Simulation summary

Calculations on Mo₂FeRbO₈ (space group P3̄m1, #164) with AM05 yield a volume of 18.2 A^3/atom.
With rVV10, we obtain for B2 RuTi (space group Pm3̄m, #221) a volume of 14.9 A^3/atom. As measured, it has a volume of 14.42 Å³/atom (diffraction).